Calculated properties

formula	symmetry	system	theory	remark	result	lab value
orthorhombic TiCuAl	Immm	-	DFT-r2SCAN	-	formation enthalpy -0.30 eV per atom	-
orthorhombic NbZr₂C	Cmcm	+2% isotropic strain within the (010) plane	DFT-PBEsol	-	wavenumber of the lowest-lying optical phonon at the Brillouin zone centre (negative if imaginary) 44.89 cm^-1	-
CuAu-type CuInS₂	-	-	MACE-MPA-0 (machine-learned potential)	-	cell volume per atom 22.0 Å³ per atom	CuInS2 (I-42d): volume = 21.20 Å³/atom (diffraction)
SrMoAsO6	P312	-	PET-OMat-S (machine-learned potential)	-	c44 36.88 GPa; polycrystalline Poisson's ratio ν (Hill average) 0.340; longitudinal wave velocity of the polycrystalline aggregate 5.494 km s⁻¹; aggregate shear-wave velocity V_S 2.704 km s⁻¹; elastic-constant Debye temperature T_D 375.6 K	-
Ni2AuCd	P4/mmm	-	DFT-r2SCAN	without LO-TO splitting	top zone-centre optical mode 224 cm^-1	-
C15 TaCo2	Fd-3m	-	DFT-PBEsol	-	cell volume per atom 12.2 Å³ per atom	volume = 12.59 Å³/atom (diffraction)
Sr2CdBi2	Cmc21	on the lattice of Sr2CdSb2	DFT-HSE06	-	calculated E_g (direct) 0.599 eV	-
tetragonal Na₂HgS₂	I4/mmm	lattice fixed to that of Na₂HgSe₂	DFT-PBEsol	-	wavenumber of the lowest-lying optical phonon at the Brillouin zone centre (negative if imaginary) 35.79 cm^-1; average electronic part of the relative permittivity 3.777; mean long-wavelength refractive index 1.944; Δn (n_e − n_o) 0.434	-
orthorhombic SrCd₄Se₂S₃	Immm	-	DFT-PBEsol	-	cell volume per atom 22.0 Å³ per atom	-
Fr2Cs3NaH6	Cm	-	DFT-PBEsol	-	formation enthalpy -0.13 eV per atom	-
FeCo4Ge3	P4/mmm	-	PET-OMat-S (machine-learned potential)	without LO-TO splitting	top zone-centre optical mode 255 cm^-1	-
D019 WCo₃	-	-	EAM (force field)	without LO-TO splitting	top zone-centre optical mode 297 cm^-1	-
tetragonal PtPdCu₆	P4/mmm	lattice fixed to that of PtNiCu₆	DFT-PBEsol	-	e-ph resistivity at 300 K (I ∥ ab) 2.748 uOhm cm; c-axis electron-phonon resistivity at 300 K 2.662 uOhm cm; electron-phonon coupling constant λ 0.108; 300 K electron mean free path 33.29 nm	-
orthorhombic In₂GeCl₂Br₂	Immm	-	M08-HX	-	calculated E_g (direct) 4.492 eV	-
AuTlBr4	C2/m	-0.75% biaxial strain in the (010) plane	r²SCAN+rVV10	-	longest Au bond length in the first coordination shell 2.451 Å; ε_⊥ (normal to the (010) plane) 0.447 %	-
triclinic In₄AlGaP₄Sb₂	P1	-	DFT-HSE06	-	lattice constant a 7.295 Å; b 7.296 Å; cell parameter along the c axis 7.298 Å; theoretical density 4.824 g/cm^3; nearest-neighbor distance averaged over all atoms 2.493 Å; minimum distance from In to its nearest neighbors 2.563 Å	-